Calculated properties

formula  symmetry  method  result  experimental value
ReW$_2$Hf$_3$Ge$_3$  Amm2  r²SCAN with the coupling to phonons  Sommerfeld constant γ from r2SCAN 39.43 mJ/(mol K²)  -
Hf$_2$CN$_4$  P-3m1  r2SCAN meta-GGA  formation enthalpy -1.29 eV per atom  -
MoTe$_2$  P6$_3$/mmc  HSE06+D3, of the electrons alone, at long wavelengths  refractive index anisotropy (Δn) 0.892; index of refraction (n) 4.060  size of the birefringence 1.54 (roughly, negative, for light of 1,550 nm, by spectroscopic ellipsometry, on exfoliated multilayer flakes), refractive index 4.84 (2H, at 1550 nm, in the basal plane, spectroscopic ellipsometry)
InReSc$_2$  P4/mmm  r2SCAN meta-GGA  mean atomic volume 19.7 Å^3/atom  -
Na2AlBS4  P2/c  r²SCAN+rVV10  frequency of the softest optical mode at the Brillouin-zone center 20 1/cm; highest Γ-point phonon frequency including LO–TO splitting 714 1/cm; mean wavenumber of the polar vibrational modes 24 1/cm  -
AsO  P2$_1$/c  r2SCAN meta-GGA  mass density 4.37 g/cm3; cohesive energy of the solid 3.70 eV per atom  -
ZrSrN$_2$  P4/nmm  r²SCAN+rVV10  magnetization M 0.00 Bohr magnetons per atom  -
KNa2GaO3  Pnma  HSE06 hybrid DFT  calculated bandgap energy 4.31 eV  -